First-principles data

r2SCAN+rVV10 predicts that YNi₂In (Pmma, No. 51) has a volume of 17.4 Å³ per atom.
DFT-r2SCAN gives α-quartz SiO2 (P3221) a volume of 12.6 Å³ per atom. Experiment gives it a volume of 12.58 Å³/atom (298 K, diffraction).
HSEsol gives Cu₂ZnSnTe₂Se₂ (C2, No. 5) a volume of 25.1 Å³ per atom.
DFT-r2SCAN gives Ac₂IrBr (R3̄m, No. 166) a volume of 33.6 Å³ per atom.
DFT-r2SCAN predicts that LiSr₃RuO₆ (R3̄c, No. 167) has a volume of 13.5 Å³ per atom.
DFT-r2SCAN gives Ni₂ScSbO₆ (R3, No. 146) a volume of 10.8 Å³ per atom.
DFT-r2SCAN predicts that Mg₃FeO₆ (P1, No. 1) has a volume of 10.2 Å³ per atom.
DFT-r2SCAN gives BaSr₂MgO₄ (Cmmm, No. 65) a volume of 16.1 Å³ per atom.
DFT-r2SCAN predicts that Ba₃Ca₂Si₂N₆ (C2/c, No. 15) has a volume of 17.2 Å³ per atom.
DFT-r2SCAN predicts that Cr2TiSe4 (C2/m) has a volume of 20.3 Å³ per atom.
DFT-r2SCAN predicts that KAl₃Si₃O₁₀(OH)₂ (Cc, No. 9) has a volume of 11.2 Å³ per atom.
r2SCAN+rVV10 predicts that Rb₂CdGeTe₄ (I4̄2m, No. 121) has a volume of 34.8 Å³ per atom.
DFT-r2SCAN predicts that B2 ruthenium aluminide (Pm3̄m, No. 221) has a volume of 13.3 Å³ per atom. When it is measured, the volume is 13.39 Å³/atom (diffraction).
DFT-r2SCAN gives Bi₅Ru₂O₁₂ (C2/m, No. 12) a volume of 14.4 Å³ per atom.
DFT-r2SCAN gives Y₃AlC (Pm3̄m, No. 221) a volume of 23.3 Å³ per atom.
DFT-r2SCAN gives rock-salt HfN (Fm-3m) a volume of 11.6 Å³ per atom. Experiment gives it a volume of 11.53 Å³/atom (diffraction).
DFT-r2SCAN predicts that YU₂O₆ (Immm, No. 71) has a volume of 12.9 Å³ per atom.
r2SCAN+U predicts that NiRhF₆ (R3̄, No. 148) has a volume of 11.9 Å³ per atom.
DFT-r2SCAN gives NaCuHfSe3 (Pnma) a volume of 22.2 Å³ per atom. As measured, it has a volume of 22.00 Å³/atom (diffraction).
DFT-r2SCAN predicts that Sc₃MgC₄ (Immm, No. 71) has a volume of 14.2 Å³ per atom.
DFT-PBEsol predicts that C15 YIr2 (Fd-3m) has a volume of 17.5 Å³ per atom. Experiment gives it a volume of 17.75 Å³/atom (diffraction).
DFT-r2SCAN predicts that Y₂NpS₃ (P3̄m1, No. 164) has a volume of 21.5 Å³ per atom.
DFT-r2SCAN predicts that Mn₃GeC (Pm3̄m, No. 221) has a volume of 12.8 Å³ per atom. As measured, Mn3GeC (I4/mcm) has a volume of 11.68 Å³/atom (diffraction).
DFT-r2SCAN predicts that KY(CO3)2 (C2/c) has a volume of 13.0 Å³ per atom.